Simulation summary

According to r²SCAN+rVV10, Ca₂CrN₃ in P1̄ has a calculated energy band gap of 0.98 eV.

Experimentally, NdOF (R-3m) has a volume of 14.74 Å³/atom (diffraction). At the r²SCAN+rVV10 level, rhombohedral NdOF in R-3m shows a cell volume per atom of 14.8 Å³/atom.

At the r²SCAN+D4 level, MoP₂Se₂ in P3m1 shows an E_f of -0.43 eV/atom.

At the r²SCAN level, Nd2Ge2O7 in P21/c shows an E_f of -2.76 eV/atom.

According to r²SCAN, Ti₂BC in P3̄m1 has a net magnetic moment μ of 0.00 μB per atom.

At the r²SCAN level, MgAlSi in Pnma shows an E_f of -0.02 eV/atom.

At the HSE06 level, SrCu₂GeSe₄ in Ama2 shows a calculated energy band gap of 1.70 eV.

In the lab, PbI2 (CdI2 type, P-3m1) shows a formation enthalpy of -41.92 kcal/mol, or -0.6059 eV/atom (298 K). At the r²SCAN+rVV10 level, lead iodide (PbI₂) in Pca2₁ shows an E_f of -0.70 eV/atom.

According to r²SCAN, K₃Na₃(NO₂)Br₅ in Cm has an E_f of -1.61 eV/atom.

At the r²SCAN level, strontium fluoroiodide (SrIF) in P6₃/mmc shows a static dielectric constant ε_0 of 9.7.

At the r²SCAN level, SrYS₂ in R3̄m shows a photon-energy span of the optically clear window above the lowest-lying plasmon mode of 1.54 eV, an energy width of the hyperbolic regime of 0.75 eV, a C* (CIE L*C*h) of 61, a L* of 63, an a* value of 22 and a CIE 1976 colour parameter b* of 57.

At the HSE06, on the structure from r²SCAN, of the electrons alone, at long wavelengths level, silver niobate (AgNbO₃) in R3c shows a HSE06-calculated refractive-index anisotropy Δn of 0.120 and a n_HSE06 of 2.330.

At the r²SCAN level, ThIrSb in P6₃mc shows a calculated energy band gap of 0.00 eV.

At the isotropic Eliashberg theory in r²SCAN level, La2Ru4BP3 in P4mm shows an isotropic Eliashberg T_c of 1.3 K.

According to r²SCAN+rVV10, Y₃Rh₂Si₃ in Cmcm has a net magnetic moment μ of 0.00 μB per atom.

At the r²SCAN with the coupling to phonons level, LaPtPb in P6̄2m shows an electronic heat capacity coefficient γ_el (r2SCAN functional) of 4.34 mJ/(mol K²).

According to optB86b-vdW, rhombohedral antimony selenide has a net magnetic moment μ of 0.00 μB per atom.

According to r²SCAN+rVV10, Sr-celsian (strontium aluminosilicate) in C2/c has a frequency of the lowest Γ-point optical mode of 31 cm⁻¹ and a highest optical phonon frequency for q → 0 including the nonanalytic term of 1144 cm⁻¹.

At the r²SCAN level, HfTaAlC in P6̄m2 shows a crystallographic density D_x of 10.85 g/cm3, a formation energy ΔE_cp relative to the most competing phases of 33 meV per atom, a cohesive energy per atom of 7.07 eV/atom and a total DOS at the Fermi energy of 0.33 per eV per atom.

At the PBEsol, Reuss's bound at 300 K level, Fe₄AlB₄ in Immm shows a PBEsol Reuss bulk modulus K_R at room temperature of 236.8 GPa.

In experiments on CsSn0.5Ge0.5Br3 (alloy, Pm-3m), the band gap is 1.9 eV (diffuse reflectance). According to PBEsol, ordered CsSn₀.₅Ge₀.₅Br₃ in P2₁/m (compare: mixture) has an electronic band gap from the PBE functional revised for solids (PBEsol) of 2.85 eV.

Measurements on Ca3N2 (α, anti-bixbyite, Ia-3) find a band gap of 1.55 eV. At the HSE06 level, calcium nitride (Ca₃N₂) in R3̄c shows a calculated energy band gap of 1.71 eV.

According to r²SCAN, ordered Cd₀.₅Zn₀.₅CO₃ in P1̄ has an E_f of -1.53 eV/atom.

At the PBEsol level, K₃RhAs in P4/nmm shows a cell volume per atom of 41.3 Å³/atom.

According to r²SCAN+rVV10, Na₃LuI₆ in C2 has a crystallographic density D_x of 4.53 g/cm3, a formation energy ΔE_cp relative to the most competing phases of 12 meV per atom and a cohesive energy per atom of 3.16 eV/atom.

At the r²SCAN level, Cs₂SrV₂O₇ in R3̄m shows a crystallographic density D_x of 3.61 g/cm3, a formation energy ΔE_cp relative to the most competing phases of 20 meV per atom and a cohesive energy per atom of 5.42 eV/atom.

At the Boltzmann transport with scattering in proportion to the density of states (r²SCAN's bands fitted to HSE06's, with spin-orbit coupling) level, BiSbI₂ in C2/m (temperature: 600, bands: hse06, doping: 20) shows an n-type Seebeck coefficient S (n = 10²⁰ cm⁻³, T = 600 K, scattering rate ∝ DOS) of -72 uV/K and a thermoelectric power for 10²⁰ holes/cm³ at 600 K in the DOS scattering model of 89 uV/K.

At the r²SCAN level, LaNi₄Ga in P6̄m2 shows a crystallographic density D_x of 8.34 g/cm3, a formation energy ΔE_cp relative to the most competing phases of 35 meV per atom, a cohesive energy per atom of 4.60 eV/atom and a total DOS at the Fermi energy of 0.56 per eV per atom.

According to r²SCAN, Hf₅Ga₃H in P6₃/mcm has an E_f of -0.52 eV/atom.

Measurements on ZrN (Fm-3m) find a linear thermal expansion coefficient of 7.2 10⁻⁶/K (mean). According to PBEsol, rock-salt ZrN in Fm-3m has a direction-averaged CLTE (PBEsol, full QHA, T = 300 K) of 6.6 ppm/K and a proportion of the expansion from γ > 0 modes offset by γ < 0 modes at room temperature in PBEsol of 0.0 %.

At the r²SCAN level, NaCdF₃ in R3̄ shows a crystallographic density D_x of 4.47 g/cm3 and a cohesive energy per atom of 3.61 eV/atom.

According to a learned potential, harmonic, on a structure that the potential relaxed and DFT didn't, Zr3Pt3Sb4 in I-43d (element: Sb) has a lowest zone-center optical phonon frequency (MLIP, imaginary shown as negative) of 74 cm⁻¹, a ML-potential frequency of the top Gamma-point phonon excluding the LO shift of 224 cm⁻¹, a MLIP-predicted frequency of the softest cell-doubling mode (negative for an unstable mode) of 52 cm⁻¹, a MLIP minimum phonon frequency ω_min (negative if imaginary, otherwise 0) of 0 cm⁻¹, a highest phonon frequency from a machine-learned interatomic potential of 224 cm⁻¹ and a mean phonon frequency ⟨ω⟩ (MLIP) of 139 cm⁻¹.